Computed values

[r2SCAN] La2Pd5Ga3 in Ibam: mean ε2 of the transitions between bands from 800 to 2500 nm = 41.9, mean absorption of a small sphere in water from 700 to 1350 nm = 5.5 μm² per μm³, mean absorption of a small sphere in water from 400 to 700 nm = 20.0 μm² per μm³
[r²SCANh] Tl3TaO4 in P63: calculated least direct gap = 4.03 eV, calculated band gap with spin-orbit coupling = 3.58 eV, density = 7.13 g/cm³, energy above competing phases = 50 meV/atom
[r2SCAN] zircon-type LuVO4 in I41/amd: net moment = 0.00 μB/atom
[r2SCAN] MnLaSi in P4/nmm: density = 5.54 g/cm³, energy above competing phases = -43 meV/atom, cohesive energy = 4.55 eV/atom
[r2SCAN] Ca2SnO4 in Pbam, (111) surface: surface energy = 1.13 J/m2
[r2SCAN] Sr3MoN4 in C2/c: density = 4.58 g/cm³, energy above competing phases = -67 meV/atom, cohesive energy = 4.90 eV/atom
[r²SCAN+rVV10] HgSb2 in P1, no spin: energy of formation = 0.07 eV/atom
[DD-RSH-CAM with spin-orbit coupling] SnAg2BaS4 in I222: calculated band gap = 1.93 eV; vs lab value: band gap = 1.77 eV (orthorhombic, single crystal)
[r²SCAN+rVV10] NaP in P212121: net moment = 0.00 μB/atom
[r²SCAN+rVV10] Zr2P3S in P4mm: net moment = 0.00 μB/atom
[r2SCAN] MgSbO3 in R3, no spin: density = 5.49 g/cm³, cohesive energy = 4.54 eV/atom
[r²SCANh] PrLuO3 in Pnma (remark: 4f levels left out): calculated least direct gap = 6.00 eV
[r²SCAN+rVV10] GaRu3Sc4 in R-3m: bulk modulus = 139 GPa
[r2SCAN] Ga3MnMg2 in Cmcm, (110) surface plane: surface energy = 0.83 J/m2
[perturbation theory (r²SCAN)] Mg2SeS in R-3m, temperature: 600, bands: hse06, carriers: electrons, doping: 19: electronic permittivity, as AMSET was given it = 5.3
[HSE06] Gd2AsO5 in P4/n: free path beyond which half of the heat is carried at 300 K by the Boltzmann equation in HSE06 = 33.1 nm, share of the heat-carrying phonons' scattering that is by four-phonon collisions at 300 K by the Boltzmann equation in HSE06 = 4.8 %
[HSE06 with spin-orbit coupling where it matters, over all directions] magnesium carbodiimide in R-3m, carriers: electrons: mean electron mass = 0.88 m_e
[r²SCAN+U] BeGeN2 in I-42d: calculated least direct gap = 3.84 eV; vs lab value: BeGeN2 (Pmc21): band gap = 4.9 eV (powder, diffuse reflectance)
[r²SCAN+rVV10] Au2Mg in Cmcm: density = 13.52 g/cm³, energy above competing phases = 4 meV/atom, cohesive energy = 3.60 eV/atom, states at Fermi level = 0.25 per eV per atom
[r2SCAN] TaHf5C6 in C2/m: bulk modulus = 262 GPa
[r2SCAN] PbCa3Se4 in R-3m: shear modulus = 33 GPa, Young's modulus = 83 GPa
[r2SCAN] Zr2N2Po in P6_3/mmc: energy of formation = -1.52 eV/atom
[HSE06] TiCrLaCaO6 in Pc: calculated band gap = 3.57 eV
[Boltzmann equation in the hybrid HSE06] ScInO3 in R-3: share of the lattice thermal conductivity that is tunnelling between modes at 300 K by the Boltzmann equation in HSE06 = 3.19 %, ratio of the best direction's lattice thermal conductivity to the worst's at 300 K by the Boltzmann equation in HSE06 = 1.03, lattice thermal conductivity in HSE06 at 300 K in the worst direction = 10.7 W/(m K), mean width of the phonons, as a share of their frequency, at 300 K by the Boltzmann equation in HSE06 = 1.80 %, mean lattice thermal conductivity at 300 K by the Boltzmann equation in HSE06 = 10.96 W/(m K)